As measured, GeS (Pnma) has an electron affinity of 4.11 eV (photoemission ionisation energy minus band gap). The (100) surface of GeS (P4/nmm) (ending in half a plane of GeS over GeS, from the bulk band edges) was studied in r²SCAN+rVV10, where its E_vac − E_CBM equals 3.74 eV.